PBE predicts that a neutral vacancy on the chlorine sublattice in trigonal Cs₂CoNiCl₆ (space group P3̄m1, #164) (cell size N_atoms = 30) has a net spin moment of the cell of 14 μB and a largest spin moment on one atom of 2.483 μB. PBEsol predicts that the (001) surface of GeSiN2O (space group P21) (9.6 Å film) has an electron affinity of 3.85 eV. r2SCAN predicts that monoclinic VMo₂GeSi₅(010) surface (space group Cm, #8) (9.0 Å slab) (remark: doubtful: it includes the strain energy of another functional's geometry) has a surface energy of 2.09 J/m². PBE predicts that hexagonal BaCuP (space group P6₃/mmc, #194) (remark: doubtful: it includes the strain energy of another functional's geometry) has an energy of formation of -0.78 eV per atom. LDA gives an isolated sheet of In₃GaSe₃S (remark: doubtful) an electron affinity of 4.55 eV. r2SCAN predicts that hexagonal Mn₃Sn(0001) surface (space group P6₃/mmc, #194) (4.3 Å slab) (remark: doubtful: it includes the strain energy of another functional's geometry) has a surface energy of 0.75 J/m². optB88-vdW gives an isolated sheet of monoclinic ZrSnS₄ (space group P2/m, #10) (2-layer) a cleavage energy of 0.42 J/m². SevenNet-l3i5 (machine-learned potential) gives orthorhombic HfZr₂N₃ (space group Immm, #71) a volume of 12.1 Å³ per atom. PBEsol predicts that cubic NaAg₃I₄ (space group P4̄3m, #215) has a volume of 36.0 Å³ per atom. PBEsol predicts that gold substituting for copper in orthorhombic CoCuO₄ (space group Cmmm, #65) (1 of 4 replaced) has a lattice constant a of 6.096 Å, a lattice constant b of 6.246 Å, a lattice constant c of 2.946 Å, a mean distance from the doped site to its 6 nearest neighbours of 1.986 Å and a change in volume per atom of 3.214 %. LDA predicts that a neutral Cu interstitial in MoTaS4 (space group P-6m2) (24-atom cell, from the pure elements) (remark: doubtful: it includes the strain energy of another functional's geometry) has a defect formation energy of -0.23 eV. rSCAN gives dhcp Au(0001) surface (16.7 Å slab) a work function of 5.31 eV. Experiment gives Au (Fm-3m) a work function of 5.28 eV (contact potential difference). PBEsol predicts that rhombohedral Na₈HfO₆ (space group R3̄, #148) (remark: doubtful) has a hole mass (harmonic mean over directions) of 6.438 m_e. PET-OMat-S (machine-learned potential) gives orthorhombic HfTiGe₂Si₂ (space group F222, #22) (remark: without LO-TO splitting) a top optical phonon of 354 cm⁻¹. r2SCAN+rVV10 gives N substituting for O (4-fold site) in monoclinic HfO2 (space group P21/c) (12.5% N) a theoretical widest gap near the Fermi level of 2.626 eV and a theoretical gap between filled and empty levels of 0.908 eV. Measurements on undoped HfO2 (P21/c) find a band gap of 5.9 eV. MACE-MPA-0 (machine-learned potential) predicts that neutral sulfur on the carbon site in rhombohedral Al₂CS (space group R3m, #160) (28-site supercell, all Δμ = 0 relative to the elemental phases) has a defect formation energy of -0.80 eV. LDA gives an isolated sheet of 1T-HfSe₂ (space group P3̄m1, #164) (1-layer) a cleavage energy of 0.23 J/m². HSE06@PBE predicts that an isolated sheet of monoclinic BiSb₃Se₂Te₄ (space group Pm, #6) (2-layer) has a theoretical band gap of 0.64 eV. r2SCAN gives the (001) surface of rock-salt ThN (space group Fm-3m) (5.1 Å film) a work function of 3.26 eV. In the lab, ThN (Fm-3m) shows a work function of 3.1 eV. LDA predicts that orthorhombic ordered AlP₀.₂₅Sb₀.₇₅ (space group Amm2, #38) has an energy of formation of -0.22 eV per atom. SevenNet-l3i5 (machine-learned potential) gives orthorhombic LaSO(110) surface (space group Cmce, #64) (10.7 Å slab) a surface energy of 0.80 J/m². PBEsol gives ruthenium substituting for indium (site 3 of 4) in trigonal In₂AlP₂Sb (space group P3m1, #156) (1 of 12 replaced) (remark: doubtful: the moment doesn't fit the electron count, so bands are partly filled on this k-mesh) a net spin moment of the cell of 0.628 μB and a largest spin moment on one atom of 0.230 μB. LDA predicts that monoclinic CdAl₅(001) surface (space group P2/m, #10) (7.2 Å slab) has a work function of 4.22 eV. PBE gives the (110) surface of RuNiAl2 (space group P4/mmm) (8.4 Å film) a work function of 4.80 eV. PBE gives an isolated sheet of Mn₂PAsS₆ (remark: doubtful) an electron affinity of 4.64 eV. r2SCAN predicts that hexagonal ordered Ta₀.₂₅Nb₀.₇₅N(112̄0) surface (space group P6̄m2, #187) (5.9 Å slab) (remark: doubtful: it includes the strain energy of another functional's geometry) has a surface energy of 2.74 J/m². SevenNet-l3i5 (machine-learned potential) gives trigonal NiCo₂Si₆(112̄0) surface (space group P3̄m1, #164) (7.5 Å slab) a surface energy of 1.49 J/m². r2SCAN+rVV10 gives antimony substituting for sulfur in trigonal ordered PtS₀.₅Se₁.₅ (space group P3m1, #156) (1 of 4 replaced) (remark: doubtful: it includes the strain energy of another functional's geometry) a substitution energy of 0.05 eV. HSE06@PBE predicts that monoclinic Na₂HPO₄ (space group P2₁, #4) has a theoretical widest gap near the Fermi level of 6.839 eV and a theoretical gap between filled and empty levels of 6.839 eV. PBEsol gives monoclinic WCrSi₄ (space group C2/m, #12) a lowest optical phonon at the zone centre (negative if imaginary) of 190.8 cm⁻¹. PBE gives a slab model of the (110) surface of CoSi₂ (thickness ≈ 10 Å, Ni substituted for the outermost Co) a density of states within about 0.2 eV of the Fermi level of 0.452 states/eV per atom, a spin polarisation near the Fermi level of -14.64 % and a largest spin moment on one atom of 0.262 μB. PBEsol predicts that hexagonal Mn₃Ge(0001) surface (space group P6₃/mmc, #194) (6.2 Å slab) (remark: doubtful) has a theoretical band gap of 0.00 eV. As measured, bulk Mn3Ge (phase not stated) has a band gap of 0 eV (a metal, no gap).